We ran hybrid DFT (HSE06) on NaCrSe2 (C2/m, #12) (3 GPa) (remark: not the ground state) and found that its total magnetic moment per atom is 0.0 μ_B/atom. Experimentally, NaCrSe2 (R-3m) at ambient pressure has a saturation moment per atom of 0.75 μB (single crystal, in a saturating field, 2 K, SQUID magnetometry).

We ran PW91 on tetragonal BaTiO3 (+1% biaxial (001) strain at constant perpendicular cell length) and found that its calculated VBM–CBM gap is 1.7 eV. When unstrained BaTiO3 (perovskite, P4mm) is measured, the band gap is 3.3 eV (approximate).

When InAlN2 (P3m1, #156) (10 GPa) is calculated with DFT (PBEsol) (remark: doubtful), the relative permittivity εr (electronic contribution, averaged over directions) is 6.081 and the orientationally averaged refractive index in the long-wavelength limit is 2.466.

When Ta2O5 (Pmm2, #25) is calculated with DFT (r2SCAN), the unit-cell parameter a is 3.839 angstrom, the lattice constant b is 7.334 angstrom, the unit-cell parameter c is 6.198 angstrom, the mass density is 8.409 g cm⁻³, the avg. NN distance rNN is 1.937 angstrom and the minimum first-shell distance around O is 1.920 angstrom. Measurements on Ta2O5 (orthorhombic) find a density of 8.02 g/cm³ (theoretical density).